Calculated properties

According to DFT-r2SCAN, monoclinic Sc2TiN3 (space group C2/m, No. 12) has a formation enthalpy of -2.10 eV per atom. At the DFT-r2SCAN level, the (10-14) surface of Cu2Cd3P10 (space group R3m) (remark: may be polar) shows a surface energy per unit area of 0.71 J/m2. According to DFT-r2SCAN, thortveitite-type indium germanate has a formation enthalpy of -1.84 eV per atom. According to DFT-HSE06, monoclinic Rb2AsS3 (space group P2_1/c, No. 14) has a theoretical minimum direct band gap of 2.93 eV and a theoretical fundamental gap including spin–orbit effects of 2.91 eV. According to HSE06+D3, orthorhombic CrOF (space group Pmn2_1, No. 31) has a theoretical minimum direct band gap of 3.92 eV, a theoretical density of 4.66 g/cm3 and an energy above the convex hull of competing phases of 85 meV/atom. At the DFT-r2SCAN level, orthorhombic Rb2Mn3S4 (space group Ibam, No. 72) shows an average volume per atom of 24.7 A^3/atom. According to G0W0 with the Bethe-Salpeter equation (from r2SCAN), monoclinic GaAl2(PO4)3 (space group C2, No. 5) (remark: estimated for the indirect exciton, with the direct one at 7.89 eV) has a theoretical optical band gap (G0W0-BSE) of 7.77 eV. At the DFT-r2SCAN level, CaRu2B2 (space group I4/mmm) (no spin) shows a theoretical band-gap energy of 0.00 eV. According to DFT-r2SCAN, orthorhombic ThCu5Hg (space group Pnma, No. 62) has a G of 41 GPa and a modulus of elasticity of 111 GPa. At the DFT-r2SCAN level, tetragonal La2InGe2 (space group P4/mbm, No. 127) shows a theoretical density of 6.73 g/cm3, an energy above the convex hull of competing phases of -41 meV/atom, a cohesive energy E_c of 4.47 eV per atom and a density of states at the Fermi level of 0.47 per eV per atom. According to r2SCAN+rVV10, Ti5Te4 (space group I4/m) has an average volume per atom of 22.4 A^3/atom. Experimentally, it has a volume of 21.65 Å³/atom (diffraction). According to DFT-HSE06, rhombohedral Mg3Al2Se6 (space group R3, No. 146) has a theoretical band-gap energy of 3.16 eV. At the DFT-r2SCAN level, triclinic PbRuF6 (space group P-1, No. 2) shows a compression modulus of 30 GPa. According to r2SCAN+rVV10, monoclinic Bi2O2(SO4) (space group C2/c, No. 15) has a G of 44 GPa and a modulus of elasticity of 116 GPa. At the DFT-r2SCAN level, orthorhombic ordered Rb0.5Li0.5Cl (space group Cmcm, No. 63) shows a compression modulus of 20 GPa. At the diffusion Monte Carlo on cohesion (with LDA's fixed nodes) level, rhombohedral NaBO2 (sodium metaborate) (space group R-3c, No. 167) shows an atomisation energy per atom calculated with diffusion QMC of 5.65 eV per atom.